DFT results

When MgSe (zinc blende, F-43m) is measured, the band gap is 4.05 eV (300 K). Calculations on magnesium selenide (MgSe) [No. 160] with GGA-PBEsol yield a theoretical band gap of 2.52 eV.
With HSE12s, we obtain for Cd5ZnSSe5 [No. 146] (under biaxial strain of +1% in the (0001) plane) a theoretical band gap of 1.84 eV.
Calculations on MgMnCo2 [No. 123] (under biaxial strain of -0.75% in the (001) plane) with HSE03 (remark: doubtful: it relaxed to a cell whose proportions differ from the given one's by over 8%) yield a theoretical band gap of 0.00 eV.
Calculations on Be4Br6ICl [P1] with DFT-LDA yield a theoretical band gap of 4.54 eV.
Calculations on Li3Ag2HgAt6 [No. 157] (in the Li3Ag2AuAt6 lattice) with HSE06 hybrid DFT yield a theoretical band gap of 0.00 eV.
With r2SCAN+rVV10, we obtain for Ta2W2Mo [No. 107] a theoretical band gap of 0.00 eV.
With HSE06 hybrid DFT, we obtain for ordered W0.5Mo0.5Al [No. 47] a theoretical band gap of 0.00 eV.
Calculations on Cs2RbAsF6 [Fm-3m] with HSE06 hybrid DFT yield a theoretical band gap of 5.77 eV.
With HSE06 hybrid DFT, we obtain for NH4Br [Imm2] (remark: doubtful: the pseudopotential, basis or grid may have caused an error) a theoretical band gap of 7.24 eV.
Measurements on Cu2SiS3 (phase not stated) find a band gap of 2.56 eV. With r2SCAN+rVV10, we obtain for Cu2SiS3 [Imm2] a theoretical band gap of 0.42 eV.
Calculations on CoAu5 [Cmmm] with HSE06 hybrid DFT (remark: not the ground state) yield a theoretical band gap of 0.00 eV.
Calculations on ZnSbAs [No. 156] with HSE06 hybrid DFT yield a theoretical band gap of 0.00 eV.
Calculations on LuScZnIn [No. 139] (under biaxial strain of +1.5% in the (110) plane) with r2SCAN+SOC yield a theoretical band gap of 0.00 eV.
Calculations on B3GaN4 [No. 156] with HSE06 hybrid DFT yield a theoretical band gap of 4.45 eV.
Calculations on ZnPbF6 [No. 148] with QSGW yield a theoretical band gap of 5.58 eV.
With r2SCAN+D3(BJ), we obtain for InSbSSe2 [No. 156] (+4.5% shear, axes [11-20] and [1-100]) a theoretical band gap of 0.70 eV.
Calculations on ordered Mo2Si0.5Ge0.5 [No. 97] with HISS yield a theoretical band gap of 0.00 eV.
Calculations on SrPbSO6 [No. 149] with HISS+SOC yield a theoretical band gap of 4.30 eV.
Measurements on Sn (Fd-3m) find a band gap of 0 eV (at an unstated temperature). Calculations on α-Sn [Fd-3m] with PBEsol+D3(BJ) yield a theoretical band gap of 0.00 eV.
With HSE06 hybrid DFT, we obtain for Hf2Zr2TiCrN6 [C2] (remark: not the ground state) a theoretical band gap of 0.00 eV.
Calculations on Li4NCl [R-3m] (-0.5% biaxial strain in the (0001) plane) with GGA-PBEsol yield a theoretical band gap of 1.70 eV.
When CaF2 (Fm-3m) is measured, the optical gap is 11.2 eV (VUV reflectance). Calculations on CaF2 [Fm-3m] with HSE06 hybrid DFT yield a theoretical band gap of 9.45 eV.
With mBEEF, we obtain for RbMgTlF4 [No. 107] (in the KMgTlF4 lattice) a theoretical band gap of 4.75 eV.
With r2SCAN meta-GGA, we obtain for ordered HgSe0.4Te0.6 [No. 119] (in the Cd5Se2Te3 lattice) a theoretical band gap of 0.00 eV.
With HSE06 hybrid DFT, we obtain for Tl4AsBi3 [No. 215] a theoretical band gap of 0.00 eV.
With HSE03+SOC, we obtain for Cs2KRbSe2 [No. 115] (in the Cs2KRbTe2 lattice) a theoretical band gap of 2.00 eV.
Calculations on Zn4SSe2Te [No. 38] with HSE06 hybrid DFT yield a theoretical band gap of 1.67 eV.
Calculations on KH2I [No. 59] with PBEsol0 yield a theoretical band gap of 6.02 eV.
With HSE06 hybrid DFT, we obtain for ordered SrSe0.5Te0.5 [No. 166] a theoretical band gap of 2.56 eV.
With GGA-PBEsol, we obtain for LaBiO2Se [No. 11] (+1.5% uniaxial deformation along [001]) a theoretical band gap of 2.18 eV.
With DSH, we obtain for BaMgPF [No. 129] (in the BaMgAsF lattice) a theoretical band gap of 3.01 eV.
In the lab, Mn2B (phase not stated) shows a band gap of 0 eV (a metal, no gap). With HSE06 hybrid DFT, we obtain for dimanganese boride (Mn2B) [No. 140] a theoretical band gap of 0.00 eV.